Computed values

MgGa2Se4 (space group P-42m) | DFT-r2SCAN | elastic constant C44 25.67 GPa | Poisson's ratio (Hill average) 0.281 | longitudinal speed of sound in a polycrystal 4.063 km/s | transverse speed of sound in a polycrystal 2.243 km/s | elastic Debye temperature 253.3 K
SeSi2TeZr2 (space group P4mm) | PET-OMat-S (machine-learned potential) | elastic constant C44 40.92 GPa | Poisson's ratio (Hill average) 0.172 | longitudinal speed of sound in a polycrystal 4.343 km/s | transverse speed of sound in a polycrystal 2.735 km/s | elastic Debye temperature 325.6 K
MoZr5 (space group P4/mmm) | MACE-MPA-0 (machine-learned potential) | elastic constant C44 30.61 GPa | Poisson's ratio (Hill average) 0.386 | longitudinal speed of sound in a polycrystal 4.343 km/s | transverse speed of sound in a polycrystal 1.875 km/s | elastic Debye temperature 225.8 K
Cd3Te4Zn (space group I-42m) | DFT-PBEsol | elastic constant C44 22.75 GPa | Poisson's ratio (Hill average) 0.334 | longitudinal speed of sound in a polycrystal 3.356 km/s | transverse speed of sound in a polycrystal 1.675 km/s | elastic Debye temperature 175.9 K
aluminum monoselenide (space group Cm) | MACE-MPA-0+D3(BJ) (machine-learned potential) | elastic constant C44 13.50 GPa | Poisson's ratio (Hill average) 0.270
CdSSe4Zn4 (space group I-4m2) | PET-MAD-S 1.6 (machine-learned potential) | elastic constant C44 34.34 GPa | Poisson's ratio (Hill average) 0.310 | longitudinal speed of sound in a polycrystal 4.298 km/s | transverse speed of sound in a polycrystal 2.255 km/s | elastic Debye temperature 263.4 K
Ag4Pd5Pt (space group P4/mmm) | DFT-PBEsol | elastic constant C44 76.39 GPa | Poisson's ratio (Hill average) 0.363 | longitudinal speed of sound in a polycrystal 4.377 km/s | transverse speed of sound in a polycrystal 2.032 km/s | elastic Debye temperature 274.1 K
AgInSn (space group R3m) | MACE-MPA-0 (machine-learned potential) | elastic constant C44 8.28 GPa | Poisson's ratio (Hill average) 0.431 | longitudinal speed of sound in a polycrystal 2.696 km/s | transverse speed of sound in a polycrystal 0.938 km/s | elastic Debye temperature 110.1 K
BrSbTe (space group P3m1) | HSE06+D3 | elastic constant C44 7.18 GPa | Poisson's ratio (Hill average) 0.244
Co2Pd3 (space group R-3m) | MEAM (force field) | elastic constant C44 59.75 GPa | Poisson's ratio (Hill average) 0.358 | longitudinal speed of sound in a polycrystal 5.313 km/s | transverse speed of sound in a polycrystal 2.499 km/s | elastic Debye temperature 352.7 K
BaBiCl6Li (space group P312) | SevenNet-l3i5 (machine-learned potential) | elastic constant C44 10.45 GPa | Poisson's ratio (Hill average) 0.361 | longitudinal speed of sound in a polycrystal 2.974 km/s | transverse speed of sound in a polycrystal 1.385 km/s | elastic Debye temperature 148.0 K
GaPdSc (space group P-6m2) | MACE-MPA-0 (machine-learned potential) | elastic constant C44 29.61 GPa | Poisson's ratio (Hill average) 0.350 | longitudinal speed of sound in a polycrystal 4.394 km/s | transverse speed of sound in a polycrystal 2.110 km/s | elastic Debye temperature 271.2 K
As2Cs4Mg (space group R-3m) | PET-OMAD-S+D3(BJ) (machine-learned potential) | elastic constant C44 6.41 GPa | Poisson's ratio (Hill average) 0.292 | longitudinal speed of sound in a polycrystal 2.476 km/s | transverse speed of sound in a polycrystal 1.343 km/s | elastic Debye temperature 126.7 K
magnesium scandium selenide (space group P-42m) | DFT-HSE06 | elastic constant C44 15.10 GPa | Poisson's ratio (Hill average) 0.331 | longitudinal speed of sound in a polycrystal 3.486 km/s | transverse speed of sound in a polycrystal 1.754 km/s | elastic Debye temperature 189.6 K
AuC2SbTi4 (space group P-6m2) | PET-OMat-S (machine-learned potential) | elastic constant C44 59.19 GPa | Poisson's ratio (Hill average) 0.302 | longitudinal speed of sound in a polycrystal 5.444 km/s | transverse speed of sound in a polycrystal 2.897 km/s | elastic Debye temperature 394.5 K
Au2SnSr3 (space group P4/mmm) | PET-OMat-S (machine-learned potential) | elastic constant C44 19.33 GPa | Poisson's ratio (Hill average) 0.319 | longitudinal speed of sound in a polycrystal 2.721 km/s | transverse speed of sound in a polycrystal 1.404 km/s | elastic Debye temperature 150.6 K
BaFe2H6 (space group P6/mmm) | PET-OMat-S (machine-learned potential) | elastic constant C44 20.54 GPa | Poisson's ratio (Hill average) 0.270 | longitudinal speed of sound in a polycrystal 4.272 km/s | transverse speed of sound in a polycrystal 2.398 km/s | elastic Debye temperature 364.8 K
Al2CaZn2 (space group I4/mmm) | MACE-MPA-0 (machine-learned potential) | elastic constant C44 38.90 GPa | Poisson's ratio (Hill average) 0.266 | longitudinal speed of sound in a polycrystal 5.099 km/s | transverse speed of sound in a polycrystal 2.881 km/s | elastic Debye temperature 355.2 K
F6HgKLi (space group P312) | PET-MAD-S 1.6 (machine-learned potential) | elastic constant C44 13.24 GPa | Poisson's ratio (Hill average) 0.331 | longitudinal speed of sound in a polycrystal 3.290 km/s | transverse speed of sound in a polycrystal 1.655 km/s | elastic Debye temperature 218.8 K
SbP3 (space group R3) | DFT-r2SCAN | elastic constant C44 34.23 GPa | Poisson's ratio (Hill average) 0.285 | longitudinal speed of sound in a polycrystal 3.968 km/s | transverse speed of sound in a polycrystal 2.175 km/s | elastic Debye temperature 253.4 K
Cu4P2Y (space group P42/mnm) | PET-OMat-S (machine-learned potential) | elastic constant C44 58.41 GPa | Poisson's ratio (Hill average) 0.292 | longitudinal speed of sound in a polycrystal 5.458 km/s | transverse speed of sound in a polycrystal 2.958 km/s | elastic Debye temperature 405.7 K
ScZrNi4Al2 (space group P-6m2) | PET-OMat-S (machine-learned potential) | elastic constant C44 51.54 GPa | Poisson's ratio (Hill average) 0.313
Al2CaPt3 (space group P6/mmm) | DFT-r2SCAN | elastic constant C44 70.97 GPa | Poisson's ratio (Hill average) 0.275 | longitudinal speed of sound in a polycrystal 4.852 km/s | transverse speed of sound in a polycrystal 2.702 km/s | elastic Debye temperature 344.3 K
Rb3RhCl6 (space group P-3m1) | DFT-PBEsol | elastic constant C44 4.21 GPa | Poisson's ratio (Hill average) 0.227 | longitudinal speed of sound in a polycrystal 2.469 km/s | transverse speed of sound in a polycrystal 1.468 km/s | elastic Debye temperature 149.8 K
Cd3Ga3V (space group R-3m) | PET-MAD-S 1.6 (machine-learned potential) | elastic constant C44 27.44 GPa | highest zone-centre vibration of the computed cell 241.1 cm⁻¹ | Poisson's ratio (Hill average) 0.299 | longitudinal speed of sound in a polycrystal 4.152 km/s | transverse speed of sound in a polycrystal 2.225 km/s | elastic Debye temperature 277.6 K
AuCoSn6 (space group R-3) | PET-OMat-S (machine-learned potential) | elastic constant C44 23.01 GPa | Poisson's ratio (Hill average) 0.372 | longitudinal speed of sound in a polycrystal 3.089 km/s | transverse speed of sound in a polycrystal 1.396 km/s | elastic Debye temperature 160.7 K
AlNNbTi (space group P-6m2) | SevenNet-l3i5 (machine-learned potential) | elastic constant C44 74.06 GPa | Poisson's ratio (Hill average) 0.314 | longitudinal speed of sound in a polycrystal 7.122 km/s | transverse speed of sound in a polycrystal 3.707 km/s | elastic Debye temperature 513.0 K
Ni2InBi3 (space group P42/mcm) | PET-OMat-S (machine-learned potential) | elastic constant C44 10.37 GPa | highest zone-centre vibration of the computed cell 133.7 cm⁻¹ | Poisson's ratio (Hill average) 0.385 | longitudinal speed of sound in a polycrystal 3.137 km/s | transverse speed of sound in a polycrystal 1.357 km/s | elastic Debye temperature 159.2 K
Br6Ga2Pb (space group R3) | MACE-MPA-0+D3(BJ) (machine-learned potential) | elastic constant C44 4.97 GPa | Poisson's ratio (Hill average) 0.236
tetragonal silver indium diselenide | DFT-r2SCAN | elastic constant C44 19.01 GPa | Poisson's ratio (Hill average) 0.378 | longitudinal speed of sound in a polycrystal 3.508 km/s | transverse speed of sound in a polycrystal 1.555 km/s | elastic Debye temperature 171.9 K [measured: longitudinal speed of sound = 3.296 km/s (tetragonal chalcopyrite, ceramic, ultrasonic resonance interference), transverse speed of sound = 1.51 km/s (by ultrasonic resonance interference, on a polycrystal), Debye temperature = 138 K (chalcopyrite, single crystal)]
AsBiK6 (space group P-6m2) | DFT-PBEsol | elastic constant C44 4.49 GPa | Poisson's ratio (Hill average) 0.298 | longitudinal speed of sound in a polycrystal 2.782 km/s | transverse speed of sound in a polycrystal 1.492 km/s | elastic Debye temperature 144.6 K
O4Rb3Tc (space group I-42m) | MACE-MPA-0 (machine-learned potential) | elastic constant C44 7.15 GPa | highest zone-centre vibration of the computed cell 720.9 cm⁻¹ | Poisson's ratio (Hill average) 0.360 | longitudinal speed of sound in a polycrystal 3.151 km/s | transverse speed of sound in a polycrystal 1.473 km/s | elastic Debye temperature 175.5 K